Computed values

| Compound | Symmetry | Case | Theory | Remark | Result | measured |
|---|---|---|---|---|---|---|
| calcium lanthanum gallium silicide (CaLaGaSi) | Amm2 | - | vdW-DF | - | volume per atom 27.1 Å³/atom | - |
| rubidium tantalum fluoride (RbTaF6) | Fm-3m | uniaxial [001] strain of +1% | WC | - | strain energy per atom 0.394 meV/atom; longitudinal stress in uniaxial tension (+) or compression (−) 0.370 GPa | - |
| aluminum gallium sulfide (AlGaS2) | Cm | - | r²SCAN+rVV10 | doubtful: it includes the strain energy of another functional's geometry | formation energy per atom -0.92 eV/atom | - |
| intermetallic MgRh5 | P-62m | - | SevenNet-l3i5 (machine-learned potential) | - | volume per atom 14.5 Å³/atom | - |
| FeSi-type RuGe | - | uniaxial [111] strain of +2% | HSE12s | - | calculated band gap Eg 0.59 eV | unstrained RuGe (B20 cubic, P213): band gap 0.15 eV (ceramic, electrical resistivity) |
| SnSi2Ge3N8 | Pm | - | HSEsol+SOC | - | volume per atom 12.1 Å³/atom | - |
| strontium hafnium niobium oxide (SrHfNb2O8) | P-3m1 | - | DFT-PBEsol | - | lowest zone-center optical phonon frequency (negative if imaginary) -63.97 cm⁻¹; relative permittivity εr (electronic contribution, averaged over directions) 3.683; long-wavelength index of refraction (isotropic average) 1.919; refractive index difference ne − no -0.049 | - |
| Cu2SnSSe2 | Cmc21 | - | r²SCAN0 | - | calculated band gap Eg 1.34 eV | - |
| magnesium mercury oxide (Mg7HgO8) | Cmmm | - | PET-OMAD-S (machine-learned potential) | - | volume per atom 10.1 Å³/atom | - |
| aluminum nitride (Al2N) | R-3m | - | HSEsol | - | calculated band gap Eg 0.00 eV | - |
| 3C-SiC | F-43m | +3% biaxial strain in the (111) plane | MEAM (force field) | - | volume per atom 10.8 Å³/atom | unstrained SiC (F-43m): volume 10.35 Å³/atom (diffraction) |
| BeZn5S3Te3 | P3m1 | - | DFT-r2SCAN | - | volumetric mass density 4.904 g/cm3; average distance from each atom to its closest neighbor 2.361 Å; lattice constant a 4.012 Å; cell length c 19.80 Å; average distance from the Be site to its 4 nearest neighbors 2.380 Å | - |
| SOCl2 | P21/m | pressurized to 4 GPa | optB88-vdW | doubtful: it relaxed to a cell whose proportions differ from the given one's by over 8%; without LO-TO splitting | maximum zone-center phonon frequency (no LO-TO splitting) 1155 cm⁻¹ | - |
| beta-BaZrF6 | - | biaxially strained by +3% in the (001) plane | evGW@r²SCAN | - | calculated smallest valence-to-conduction band gap at the same k-point 11.87 eV | - |
| barium chromium oxide (BaCrO3) | Pm-3m | same cell size and shape as BaMoO3 | SCAN | - | average DOS within approximately ±0.2 eV of the Fermi level 0.806 states/eV per atom; spin polarization near the Fermi level 99.90 %; maximum site-projected spin moment 2.228 μB | - |
| CdSnPAs | I212121 | biaxially strained by +1% in the (100) plane | PET-OMAD-S (machine-learned potential) | - | volume per atom 26.7 Å³/atom | - |
| In3Ga5P2As6 | R3m | - | MACE-MPA-0+D3(BJ) (machine-learned potential) | - | lowest zone-center optical phonon frequency (negative if imaginary) 24.45 cm⁻¹ | - |
| strontium thorium fluoride (SrThF6) | R-3 | - | PET-MAD-S 1.6 (machine-learned potential) | - | shear modulus (VRH average) 8.31 GPa; Young's modulus (Voigt–Reuss–Hill average) 22.92 GPa; second-order elastic constant C11 44.39 GPa; second-order elastic constant C12 19.06 GPa; second-order elastic constant C13 30.55 GPa; second-order elastic constant C33 38.86 GPa | - |
| MgCu2GeTeSe3 | Cm | - | PET-OMAD-S (machine-learned potential) | - | formation energy per atom -0.40 eV/atom | - |
| Hg3Sb2BrCl | P1 | - | r²SCAN0 | - | calculated band gap Eg 1.27 eV | - |
| strontium calcium selenide (SrCa2Se3) | P-3m1 | - | optB88-vdW | - | formation energy per atom -2.31 eV/atom | - |
| SbNO | I212121 | - | DFT-PBEsol | - | volume per atom 19.9 Å³/atom | - |
| A15 V3Pd | Pm-3n | - | PET-OMAD-S (machine-learned potential) | - | ν_VRH 0.312; longitudinal acoustic velocity (polycrystalline average) 6.370 km/s; polycrystalline transverse sound velocity 3.330 km/s; Debye temperature ΘD from the average sound velocity 467.2 K | - |
| cobalt chromium sulfide (Co2CrS4) | P-42m | - | vdW-DF-cx | doubtful: it includes the strain energy of another functional's geometry | formation energy per atom -0.55 eV/atom | - |